First-principles data

ordered Sb3Te0.5Se1.5 (space group Pm) by SG4 => volume 27 Å³/atom
GdPdAl (space group P-62m) by PET-OMat-S (machine-learned potential) => volume 21 Å³/atom
Cd4TeS2Se (space group Cm) by HSE06 => volume 29 Å³/atom
Ti2Co3NiSi3Ge (space group P1) by PBEsol => volume 13 Å³/atom
Sr4Cu4Si3Ge5 (space group Cm) by PBEsol => volume 20 Å³/atom
Mg4Ag5Bi (space group P4/mmm) by r²SCAN => volume 19 Å³/atom
Hf2WSi2 (space group P4/mbm) by r²SCAN => volume 17 Å³/atom
Zr2Pd2Cu2GaAl (space group P-4m2) by r²SCAN => volume 16 Å³/atom
CaIrSn (space group P4/nmm) by r²SCAN => volume 23 Å³/atom
Ti6RhCu (space group I4/mmm) by PBEsol => volume 15 Å³/atom
ordered Ba0.5Sr1.5NiO4 (space group Amm2) by PET-OMat-S (machine-learned potential) => volume 14 Å³/atom
ordered Ba1.5Sr0.5PdAg3Ga4 (space group Fmm2) by PBEsol => volume 22 Å³/atom
ordered Ba0.5Sr0.5Ge (space group Pmc2_1) by PBEsol => volume 30 Å³/atom
ordered Li3Ta0.5Nb0.5O4 (space group Pm) by HSE06 => volume 11 Å³/atom
Ni3Pd2Ag3 (space group C2) by EAM (force field) => volume 15 Å³/atom
InAl2PSb2 (space group Imm2) by MS-PBEl => volume 28 Å³/atom
Rb2SrSn2S4 (space group C2/m) by PBEsol => volume 29 Å³/atom
BaHfS3 (space group Cmcm) by r²SCAN => volume 26 Å³/atom
CdPbS2 (space group C2/m) by AM05 => volume 23 Å³/atom
Nb4W2Mo3 (space group P-3m1) by MACE-MPA-0 (machine-learned potential) => volume 17 Å³/atom
La2GeS5 (space group Pbam) by r2SCAN+rVV10 => volume 22 Å³/atom; vs measured: La2GeS5 (P21/c): volume 23.47 Å³/atom (diffraction)
Co2Ag3Cu (space group P3m1) by SevenNet-0 (machine-learned potential) => volume 15 Å³/atom
Al2Ga2P3Sb (space group Cm) by PET-OMat-S (machine-learned potential) => volume 23 Å³/atom
VRh5 (space group Amm2) by PBEsol => volume 13 Å³/atom
ordered Mg0.4Hg0.6Te0.6S0.2Se0.2 (space group C222_1) by r²SCAN => volume 31 Å³/atom
Ba2TbNbO6 (space group I4/m) by r²SCAN => volume 15 Å³/atom; vs measured: volume 15.19 Å³/atom (diffraction)
Ta2Te2Se (space group Pm) by PBEsol (remark: doubtful: the cell's symmetry or starting geometry may have kept it from a lower structure) => volume 24 Å³/atom
Ta2S (space group P4/nmm) by rev-vdW-DF2 => volume 17 Å³/atom; vs measured: Ta2S (Pbcm): volume 17.35 Å³/atom (diffraction)
Mg3N2 (space group R-3c) by PBEsol => volume 12 Å³/atom
Ca3N2 (space group P-3m1) by SevenNet-l3i5+D3(BJ) (machine-learned potential) => volume 17 Å³/atom
Co4Ni3Pd (space group P-6m2) by EAM (force field) => volume 12 Å³/atom
CdZn2S3 (space group P31m) by HSE06 => volume 22 Å³/atom